When ScTaO4 in Pc is calculated with PBE0, the computed minimum direct energy gap is 5.363 eV. When δ-hafnium nitride is calculated with DFT-PBE, the density of states within about 0.2 eV of the Fermi energy is 0.313 states/eV per atom. We ran DFT-PBEsol on a two-dimensional (2D) nanosheet of CrTe2 (chromium ditelluride) (+4% uniaxial strain in its plane, at right angles to a shortest lattice vector, other dimensions held) and found that its density of states within about 0.2 eV of the Fermi energy is 0.650 states/eV per atom, its spin polarisation near the Fermi level is 71.22 %, its largest atomic spin magnetic moment is 2.640 μ_B and its uniaxial membrane stress (negative in compression) is 1.673 N/m. When MgCdPb2O4 in Pm is calculated with DFT-PBE, the computed minimum direct energy gap is 2.106 eV. When Lu3Sb3V2O14 in C2 is calculated with DFT-r2SCAN, the largest atomic spin magnetic moment is 2.660 μ_B. We ran SevenNet-l3i5 (machine-learned potential) on Ba2Si (dibarium silicide) in Fm-3m and found that its formation energy per atom is -0.30 eV/atom. In experiments on Ba2Si (Pnma), the formation enthalpy is -107 kJ/mol (powder, Knudsen effusion vapour pressures). When Ti3Si3N8 in P-6 is calculated with DFT-PBE (remark: without LO-TO splitting), the highest optical phonon frequency at Γ is 930 cm^-1. We ran PBE+U on InCo3Ga2O9 in Cmcm and found that its volume per atom is 10.9 Å³ per atom. When AlInGa2O6 in R3 (on the lattice of ScInGa2O6) is calculated with DFT-PBEsol (remark: doubtful), the hole effective mass m_h* harmonically averaged over directions is 1.481 m0. When HgSe in P3221 is calculated with DFT-PBE, the softest optical mode frequency at q = 0 (negative if unstable) is 27.52 cm^-1. When 4H-silicon carbide in P63mc (at 8 GPa) is calculated with DFT-PBEsol (remark: without LO-TO splitting), the highest optical phonon frequency at Γ is 939 cm^-1. In experiments on SiC (3-layer polytype, F-43m) at ambient pressure, the highest zone-centre phonon is 795 cm⁻¹ (Raman). When a two-dimensional (2D) nanosheet of SnBrI is calculated with DFT-PBEsol (remark: doubtful), the electron affinity χ is 4.14 eV. When Ti2SiGe in Pmmm (+1.6% uniaxial strain along [100], other dimensions held) is calculated with DFT (LDA), the density of states within about 0.2 eV of the Fermi energy is 0.591 states/eV per atom. We ran MACE-MPA-0 (machine-learned potential) on GePbCSn in P3m1 and found that its softest optical mode frequency at q = 0 (negative if unstable) is 33.89 cm^-1. When HfTi3Si4 in P21/m (-1.5% uniaxial strain along [100]) is calculated with DFT-PBEsol, the density of states within about 0.4 eV of the Fermi energy is 0.388 states/eV per atom. We ran DFT-PBEsol on Sr2RuNbO6 in I4/m (-1.5% biaxial strain in the (001) plane, other dimensions held) and found that its magnetic moment is 0.10 μ_B/atom. When Ga2AlPAs2 in I-4m2 (-2.4% biaxial strain in the (100) plane) is calculated with GW (G0W0@PBE), the computed band gap is 1.54 eV. We ran Stillinger-Weber (force field) on HgZnTe2 in P-4m2 (+3% biaxial strain in the (110) plane) and found that its volume per atom is 31.6 Å³ per atom. We ran DFT-PBEsol on BaEuSn2O6 in P4/mmm and found that its theoretical density is 7.441 g cm⁻³, its mean nearest-neighbor separation is 2.221 Å, its length of lattice vector a is 5.820 Å, its cell length c is 4.102 Å and its mean bond length between the Sn site and its 6 nearest neighbours is 2.056 Å. We ran DFT-PBE on cubic double perovskite BYNO (remark: without LO-TO splitting) and found that its highest optical phonon frequency at Γ is 777 cm^-1. Measurements on it find a highest zone-centre phonon of 806 cm⁻¹ (powder, Raman). We ran HSE06@PBE on a two-dimensional (2D) nanosheet of MoSe2 (molybdenum diselenide) (on the lattice of MoS2) and found that its ionization potential is 5.27 eV. When MgZnTe2 in P-4m2 is calculated with DFT-PBE, the computed band gap is 1.48 eV. When Ge3Si7 in Imm2 (-0.8% biaxial strain in the (001) plane) is calculated with DFT-PBEsol (remark: doubtful: the gap is so narrow that the bands may be inverted), the hole effective mass m_h* harmonically averaged over directions is 0.175 m0. We ran DFT-PBEsol on Ca6SnBiN2 in Fm-3m and found that its softest optical mode frequency at q = 0 (negative if unstable) is 81.10 cm^-1. We ran DFT-HSE06 on a two-dimensional (2D) nanosheet of SnHfSSe3 and found that its computed minimum direct energy gap is 1.300 eV. We ran optB88-vdW on LiNbO2 (lithium niobite) in P63/mmc and found that its computed minimum direct energy gap is 1.717 eV. When AgInW2O8 (silver indium tungstate) in P2/c (-2.4% biaxial strain in the (001) plane, other dimensions held) is calculated with MACE-MPA-0 (machine-learned potential), the strain energy is 9.258 meV atom⁻¹ and the ⟨σ_∥⟩ (tension positive) is -5.057 GPa. We ran PET-OMAD-S (machine-learned potential) on Hf2TiSe6 in P-3m1 (remark: doubtful: it includes the strain energy of another functional's geometry) and found that its formation energy per atom is -1.24 eV/atom. We ran DFT-PBE on Ca2ScNbO6 in P4/mmm (remark: without LO-TO splitting) and found that its highest optical phonon frequency at Γ is 787 cm^-1. When luzonite Ga3AlAs4 in P-43m (at 2 GPa) is calculated with DFT-r2SCAN, the computed minimum direct energy gap is 1.487 eV. In experiments on Ga0.75Al0.25As (alloy, F-43m), the band gap is 1.81 eV (film, 300 K, direct, reflectivity). We ran PET-OMat-S (machine-learned potential) on Y2ScInN4 in R3m and found that its bulk modulus B is 162 GPa. We ran DFT-PBEsol on B1 yttrium antimonide and found that its volume per atom is 28.6 Å³ per atom. In experiments on it, the volume is 29.28 Å³/atom (diffraction).